Calculated properties

Formula  Symmetry  System  Method  Remark  Calculated energy band gap [eV]  experimental value
In$_{2}$GaPSb$_{2}$  I$\bar{4}$m2  -  r²SCAN  doubtful: the gap is so narrow that the bands may be crossed or inverted  0.04  -
Cs$_{2}$SnBrCl$_{5}$  I4mm  -  HSE06@PBE  -  3.44  -
InGaTe$_{5}$  I$\bar{4}$  -  HSE06@PBE  -  1.28  -
Ca2NF  R-3m  (11-20) surface, 3.5 Å film  HSE06@PBE  -  1.60  -
(11$\bar{2}$0) Ga$_{2}$AlP$_{3}$ surface  P3m1  5.8 Å thick film  HSE06@PBE  -  1.05  -
InAlO$_{3}$  C2/m  -  HSE06@PBE  -  3.80  -
Ag$_{2}$InGaSe$_{4}$  I$\bar{4}$  -  HSE06@PBE  -  1.08  AgGa0.5In0.5Se2 (alloy, I-42d): band gap 1.4 eV (optical transmission edge)
(010) RbCuBr$_{3}$ surface  Pbcn  12.2 Å thick film  DFT-LDA  not the ground state  0.00  -